Within CHGNet 0.3.0 (machine-learned potential), Li4ClI3 [Cm] (under 0.5 GPa pressure) is found to have an average volume per atom of 29 Å^3/atom.
ZrTiC2 [R-3m] was studied in DFT (r2SCAN) (remark: without LO-TO splitting), where its maximum zone-center phonon frequency (no LO-TO splitting) equals 696 cm⁻¹.
Within DFT-PBEsol, ZrSnS4 [P-4m2] (in the ZrSnSe4 lattice) (remark: doubtful) is found to have a N(E) within ~0.2 eV of E_F of 0.186 states/eV per atom.
NaAuTe [P63/mmc] (+0.5% uniaxial strain along [0001]) was studied in MACE-MPA-0 (machine-learned potential), where its average volume per atom equals 28 Å^3/atom. In experiments on unstrained NaAuTe (P63/mmc), the volume is 25.54 Å³/atom (diffraction).
SrTiNi2Sb2 [R3m] was studied in PET-OMat-S (machine-learned potential) (remark: without LO-TO splitting), where its maximum zone-center phonon frequency (no LO-TO splitting) equals 274 cm⁻¹.
Ni8GeSi7 [Pm] was studied in DFT (LDA) (remark: doubtful: it includes the strain energy of another functional's geometry), where its formation energy from the elements equals -0.6 eV per atom.
Within DFT-PBE, MgCr6Al2GaAs3 [P-6m2] (+1% (0001) biaxial strain) is found to have a N(E) within ~0.4 eV of E_F of 0.745 states/eV per atom, a strain energy of 3.009 meV atom⁻¹ and a mean in-plane normal stress in the tension-positive convention of 3.409 GPa.
SnSi2Ge3 [Imm2] (-3% [010] uniaxial strain, lateral dimensions fixed) was studied in SevenNet-l3i5 (machine-learned potential) (remark: without LO-TO splitting), where its maximum zone-center phonon frequency (no LO-TO splitting) equals 365 cm⁻¹.